Al4B3P7 [Cm] by PBEsol+D3(BJ) => calculated direct band gap 0.809 eV
1T-hafnium diselenide [P-3m1, No. 164], external pressure of 1 GPa by B3LYP => calculated direct band gap 2.647 eV; vs experiment: HfSe2 (1T, P-3m1) at ambient pressure: smallest direct gap 2.02 eV (reflectivity)
In3GaP4 [Cm], on the lattice of In3GaAs4 by DFT-HSE06 => calculated direct band gap 0.928 eV; vs experiment: In0.75Ga0.25P (P63mc): band gap 1.6 eV (nanostructure, 10 K, photoluminescence assigned to band-to-band emission)
orthorhombic tridymite (SiO2) [C2221], -1% uniaxial strain along [100] by DFT-r2SCAN => calculated direct band gap 6.191 eV; vs experiment: unstrained SiO2 (P42/mnm): optical gap 8.75 eV (single crystal, 290 K, optical absorption threshold)
rock salt zinc oxide, -1% (110) biaxial strain by DFT-PBE => calculated direct band gap 1.910 eV; vs experiment: unstrained ZnO (P63mc): band gap 3.37 eV (powder, 10 K, photoluminescence)
Zn<sub>2</sub>CdO<sub>3</sub> [I-4m2, No. 119], +0.75% (001) biaxial strain by DFT (LDA) (remark: doubtful: the gap is so narrow that the bands may be crossed or inverted) => calculated direct band gap 0.119 eV
ordered GaTe<sub>0.5</sub>Se<sub>0.5</sub> [P3m1, No. 156], -0.8% (0001) biaxial strain by GW (G₀W₀@PBE) => calculated direct band gap 1.147 eV; vs experiment: GaTe0.5Se0.5 (alloy, monoclinic, C2/m): band gap 1.8 eV (nanostructure, photoluminescence)
ordered Hf<sub>0.25</sub>Zr<sub>0.75</sub>O<sub>2</sub> [P-4m2, No. 115] by HSE06@PBE => calculated direct band gap 6.145 eV
α-silicon nitride, +1.2% strain applied along the [0001] axis by HSE06@PBE => calculated direct band gap 6.305 eV; vs experiment: unstrained Si3N4 (P31c): optical gap 5.6 eV (powder, diffuse reflectance edge)
Cd4BeZnSe2Te4 [P3m1] by HSE06@PBE => calculated direct band gap 1.095 eV
Al2AsSb [P3m1], on the lattice of Ga2AsSb by PBEsol0 => calculated direct band gap 1.605 eV
TiSi<sub>3</sub>C<sub>4</sub> [P3m1, No. 156] by DFT-PBE => calculated direct band gap 1.117 eV
alpha-molybdenum ditelluride, (0001)-plane biaxial strain: +2%, cell clamped out of plane by rev-vdW-DF2 => calculated direct band gap 0.890 eV; vs experiment: MoTe2 (P63/mmc): smallest direct gap 1.06 eV (roughly, as the A exciton's energy, at an unstated temperature, by spectroscopic ellipsometry, on exfoliated multilayer flakes)
Cd<sub>3</sub>PbSe<sub>4</sub> [R3m, No. 160] by revTPSS => calculated direct band gap 1.288 eV
ordered In<sub>0.25</sub>Ga<sub>0.75</sub>S [P3m1, No. 156] by HSE06@PBE => calculated direct band gap 2.074 eV
Y<sub>2</sub>GeSiO<sub>7</sub> [Cm, No. 8], +1% (010) biaxial strain by HSE06@PBE => calculated direct band gap 6.116 eV
ZnSnO<sub>2</sub> [P4mm, No. 99], external pressure of 4.5 GPa by optB88-vdW+U => calculated direct band gap 1.560 eV
Sn<sub>5</sub>MgO<sub>6</sub> [Pm, No. 6], external pressure of 7.5 GPa by PBE+D3(BJ) => calculated direct band gap 0.879 eV
Li2PbO3 [C2/c] by DFT-HSE06 => calculated direct band gap 2.458 eV
rock salt lithium chloride [Fm-3m, No. 225] by GW (G₀W₀@PBE) => calculated direct band gap 9.246 eV; vs experiment: band gap 9.5 eV (approximate, exciton absorption not clearly separated, optical absorption)
cubic perovskite GeTiO<sub>3</sub> by PBE0 => calculated direct band gap 3.865 eV
Ge<sub>3</sub>S<sub>5</sub>Se [P3m1, No. 156], lattice parameters set to Sn<sub>3</sub>S<sub>5</sub>Se values by DFT-HSE06 (remark: doubtful: the step to a band edge, which was taken from another method's bands, may not hold here) => calculated direct band gap 0.954 eV
TiSiN<sub>2</sub>O [Cc, No. 9] by PBE0 => calculated direct band gap 4.541 eV
cadmium sulfide (CdS) [P6<sub>3</sub>/mmc, No. 194], -1% strain applied along the [11-20] axis by DFT (LDA) => calculated direct band gap 0.468 eV; vs experiment: unstrained CdS (wurtzite, P63mc): band gap 2.5 eV
Hf<sub>2</sub>LaKO<sub>6</sub> [I-42m, No. 121], ε = +3% along [001], all other strain components zero by HSE06@PBE => calculated direct band gap 6.029 eV
Zr<sub>2</sub>AlLiO<sub>6</sub> [Pmm2, No. 25] by GW (G₀W₀@PBE) => calculated direct band gap 3.980 eV
YAlO3 [R32], +2.4% uniaxial strain along [1-100] by DFT-PBEsol => calculated direct band gap 4.076 eV
lithium hydride (LiH) [Fm-3m, No. 225], +5.4% [110]/[001] shear strain by GW (G₀W₀@PBE) => calculated direct band gap 4.819 eV
ZnAgLuP<sub>2</sub> [P3m1, No. 156], ε = +2% along [0001], all other strain components zero by HSE06@PBE => calculated direct band gap 1.497 eV
potassium hexabromoselenate (K<sub>2</sub>SeBr<sub>6</sub>) [Fm-3m, No. 225], +0.75% (001) biaxial strain by HSE06@PBE => calculated direct band gap 2.968 eV
SnMgO<sub>2</sub> [P4mm, No. 99] by HSE06@PBE => calculated direct band gap 2.928 eV
ordered Hg<sub>0.25</sub>Zn<sub>0.75</sub>S [P-4m2, No. 115], -1.2% (001) biaxial strain by DFT-PBEsol => calculated direct band gap 1.086 eV